Calculated properties

crystal & space group & case & method & remark & electron affinity [eV] & measured \\
\hline
(11-20) Ge3C surface & P63mc, hexagonal & 3.7 Å film & GGA-PBE & - & 3.9 & - \\
hexagonal diamond (C) & - & (10-10)-oriented surface, 10.8 Å film, hydrogen-capped & GGA-PBEsol & - & 0.9 & - \\
(11-20) SnMgN2 surface & P3m1, trigonal & 8.6 Å film & revTPSS & - & 4.8 & - \\
(11-20) KRbGeF6 surface & P3m1, trigonal & 5.9 Å film & HSE06@PBE & - & 1.7 & - \\
(110) ZnTe surface & - & 6.6 Å film & GGA-PBE & - & 3.6 & ZnTe (zincblende, F-43m): electron affinity = 3.53 eV (300 K) \\
Ge5STe4 & Cm & (010) surface, 8.3 Å film & GGA-PBE & - & 4.0 & - \\
(001) AlN surface & Fm-3m, cubic & 6.1 Å film & GGA-PBEsol & - & 1.7 & AlN (P63mc): electron affinity = 1.9 eV \\
(100) In5P4As surface & I-4m2, tetragonal & 8.5 Å film & revPBE+D3(BJ) & - & 3.9 & - \\
GeBiSbTe3Se & - & sheet & LAK & - & 4.1 & - \\
CdBr2 & - & gallium-for-cadmium substitution in a sheet, 1 in 12 & r²SCAN & - & 5.0 & - \\
(110) zinc-blende SiGe surface & F-43m, cubic & 7.9 Å film, hydrogen-capped & GGA-PBEsol & - & 3.4 & - \\
BiSbSeTe2 & P2/m & sheet, 2 layers & MS2 & - & 4.5 & - \\
Ba2CaOsO6 & Fm-3m & (110) surface, 6.0 Å film & GGA-PBE & - & 3.0 & - \\
ZnMgO2 & - & (010) film, about 11 Å thick ({10-10} on the underlying hexagonal axes), with Sn for the outermost Mg & optB88-vdW & - & 3.5 & - \\
(100) VTaO5 surface & Pmn21, orthorhombic & 9.4 Å film & GGA-PBEsol & - & 5.2 & - \\
(110) Rb2Se3 surface & Cmc21, orthorhombic & 6.2 Å film & GGA-PBEsol & - & 2.6 & - \\
Na2CuInP2 & - & (001) film, about 7 Å thick & DFT-LDA & - & 2.5 & - \\
Ga4AlAs4Sb & Cm & (010) surface, 8.1 Å film & GGA-PBEsol & - & 4.1 & - \\
(100) Bi2O2S surface & I4/mmm, tetragonal & 3.8 Å film & PBE+D3(BJ) & - & 3.2 & - \\
Cd4I3Br3Cl2 & - & sheet & GGA-PBE & doubtful & 4.0 & - \\
CdZn3O4 & Cm & (010) surface, 8.3 Å film & GGA-PBE & - & 4.7 & - \\
sinoite (Si2N2O) & - & (110)-oriented surface, 14.2 Å film & HSE06@PBE & - & 2.4 & - \\
(100) orthorhombic Bi2Se3 surface & Pnma, orthorhombic & 5.8 Å film & PBE+D3(BJ) & - & 4.5 & - \\
(11-20) ZnO surface & - & 9.9 Å film & HSE & - & 4.4 & electron affinity = 4.38 eV ((11-20) face) \\